1. InAl2Ga3N6 in P1: DFT (LDA) volume 11.4 Å³/atom
2. La2InGa3Al4 in Amm2, +1.6% uniaxial strain along [001]: DFT-PBEsol volume 20.9 Å³/atom
3. trigonal RaInO6I in P312: PET-MAD-S 1.6 (machine-learned potential) volume 16.7 Å³/atom
4. orthorhombic Ti2NbAl5 in Pmmm: HSE12s volume 15.9 Å³/atom
5. Mg2LaNbO6 in R3: DFT-HSE06 volume 12.0 Å³/atom
6. MgHfRuAu in F-43m: PET-MAD-S 1.6 (machine-learned potential) volume 16.9 Å³/atom
7. Rb2ZnSnTe4 in I-42m: vdW-DF volume 39.2 Å³/atom
8. CaPb2Br2Cl4 in Cm: rVV10 volume 31.2 Å³/atom
9. triclinic SeS (selenium monosulfide) in P1, -1.5% (010) biaxial strain: HSE06+D3 volume 28.5 Å³/atom
10. Cu3Si in P63/mmc: DFT-HSE06 volume 12.0 Å³/atom
11. rock-salt SnTe in Fm-3m: PET-OMAD-S (machine-learned potential) volume 31.0 Å³/atom; vs experimental value: volume 31.45 Å³/atom (diffraction)
12. orthorhombic Mo5Si in Cmmm: DFT-PBEsol volume 14.8 Å³/atom
13. trigonal LaTiBiO6 in P312: r2SCAN+rVV10 volume 14.2 Å³/atom
14. monoclinic LaAuSe2 in C2/m: DFT (LDA) volume 27.6 Å³/atom
15. cubic CrFeCoPb in F-43m: DFT (LDA) volume 13.0 Å³/atom
16. monoclinic TaWRu4Pt2 in C2/m: DFT (LDA) volume 14.1 Å³/atom